Calculated properties

Au3Cd [Pm-3m] (at 6 GPa) was studied in vdW-DF-C09, where its DOS near EF (about ±0.2 eV) equals 0.290 states/eV per atom.
Within GGA-PBEsol, HfC [P6₃/mmc] (initialized in the NiAs-type phase) is found to have a calculated band gap Eg of 0.00 eV.
VWC₂ [P-6m2] was studied in PET-MAD-S 1.6 (machine-learned potential), where its B0 equals 255 GPa.
Within PBE+D3(BJ), ZrCl₄ [P2/c] ((001) in-plane biaxial strain of -3.6%, no out-of-plane cell relaxation) is found to have a lowest q = 0 optical phonon frequency ν_opt (minus sign if imaginary) of 54.31 cm-1, a mean high-frequency relative permittivity of 3.654 and a long-wavelength index of refraction (isotropic average) of 1.912.
Within GGA-PBE, GdSeS [P4/nmm] (+2.25% [100]/[001] shear strain) (remark: doubtful) is found to have a DOS near EF (about ±0.2 eV) of 0.350 states/eV per atom and an electron spin polarization in an energy window around EF of -50.59 %.
Within GGA-PBEsol, ordered ScGa₀.₅Al₀.₅O₃ [P-6m2] (-0.8% axial strain in the [0001] direction) is found to have a ⟨ε⊥⟩ of 0.249 %.
Within GGA-PBEsol, AgLiMnS₂ [I-4m2] (remark: not the ground state) is found to have a DOS near EF (about ±0.2 eV) of 0.302 states/eV per atom, an electron spin polarization in an energy window around EF of 20.02 % and a maximum atom-resolved spin moment of 3.863 μ_B.
ordered Hf₀.₅Zr₀.₂₅Ti₀.₂₅O₂ [C222] (under biaxial strain of +1% in the (001) plane) was studied in GGA-PBEsol, where its a-axis length equals 5.612 Å, its unit-cell parameter b equals 10.45 Å, its length of lattice vector c equals 5.497 Å, its ρ equals 6.428 g/cc, its mean NN distance equals 2.005 Å and its minimum first-shell distance around Ti equals 1.954 Å.
Within PET-OMat-S (machine-learned potential), a 2D slab of ordered Hf₀.₅Zr₀.₅SnSe₄ (uniaxial ε = +2.4% along the shortest lattice translation) is found to have a strain energy of 4.237 meV/atom and a uniaxial membrane stress (negative in compression) of 1.270 N/m.
Pb₂BiTaS₆ [C2/m] was studied in PBE0, where its calculated smallest valence-to-conduction band gap at the same k-point equals 1.901 eV.
GeSi₂N₄ [Cc] was studied in PET-MAD-S 1.6+D3(BJ) (machine-learned potential), where its atomic volume equals 10.0 Å3/atom.
Within PBE+D3(BJ), Mo4S3Te5 [Pm] is found to have an a-axis length of 5.769 Å, a unit-cell parameter b of 3.354 Å, a length of lattice vector c of 13.52 Å, a ρ of 7.100 g/cc, a mean NN distance of 2.528 Å and a lattice angle β of the conventional cell of 92.05 degrees.
Within HSE03, spinel FeCr₂O₄ (under biaxial strain of +2% in the (001) plane) is found to have a maximum atom-resolved spin moment of 3.277 μ_B.
Within PET-OMat-S (machine-learned potential), Pt₂Ni₃Cu₅ [C2/m] (-3% axial strain in the [100] direction) is found to have an atomic volume of 12.2 Å3/atom.
Within r2SCAN meta-GGA, Li₂BaTa₂O₇ [I4/mmm] (-0.75% axial strain in the [110] direction) is found to have an a-axis length of 3.982 Å, a length of lattice vector c of 18.20 Å, a ρ of 7.195 g/cc, a mean NN distance of 2.044 Å, a minimum first-shell distance around Ta of 1.865 Å and a first-shell Ta bond distance (max.) of 2.167 Å.
ScPb₂TaO₆ [Amm2] was studied in GGA-PBEsol (remark: doubtful: it includes the strain energy of another functional's geometry), where its E_f equals -2.48 eV atom⁻¹.
When SiO2 (rutile (stishovite), P42/mnm) is measured, the highest zone-centre phonon is 967 cm⁻¹ (Raman scattering). SiO₂ [Cc] was studied in GGA-PBEsol (remark: without LO-TO splitting), where its maximum zone-center phonon frequency (no LO-TO splitting) equals 1230 cm-1.
Within GGA-PBEsol, RbLiTa2O6 [R32] is found to have a calculated band gap Eg of 2.30 eV.
When BaTiO3 (Pm-3m) is measured, the Young's modulus is 120 GPa (cubic, ceramic, above Tc), the C11 is 214 GPa (cubic), the C12 is 140 GPa (cubic) and the C44 is 108 GPa (cubic, single crystal, paraelectric phase). When BaTiO3 (P4mm) is measured, the shear modulus is 38 GPa (ceramic, 298 K, about 99% dense, ultrasonic). cubic perovskite BaTiO₃ was studied in r2SCAN meta-GGA, where its shear modulus (VRH average) equals 119.1 GPa, its Hill-averaged Young's modulus equals 292.9 GPa, its elastic constant C11 equals 315.9 GPa, its elastic constant C12 equals 112.6 GPa and its elastic constant C44 equals 132.4 GPa.
Within MACE-MPA-0 (machine-learned potential), Sc₄Y₂O₉ [R3] is found to have an E_f of -3.60 eV atom⁻¹.
In experiments on AgNbO3 (Pbcm), the volume is 12.15 Å³/atom (292 K, diffraction). Within GGA-PBE, AgNbO₃ [R-3] is found to have an atomic volume of 13.9 Å3/atom.
Within GGA-PBE, RuIr2NbO8 [Cmm2] (-0.8% uniaxial strain along [001]) is found to have an a-axis length of 6.524 Å, a unit-cell parameter b of 6.648 Å, a length of lattice vector c of 6.176 Å, a ρ of 8.758 g/cc, a mean NN distance of 1.990 Å and a minimum first-shell distance around Ru of 1.974 Å.
Within PBE+D3(BJ), ordered W₀.₅Mo₀.₅Se₂ [P-6m2] (under biaxial strain of +2.25% in the (0001) plane) is found to have a strain energy of 13.08 meV/atom and an average in-plane stress (σxx + σyy)/2 (tensile > 0) of 4.724 GPa.
Within GGA-PBE, Fe₇Pd [Cmmm] is found to have an atomic volume of 12.3 Å3/atom.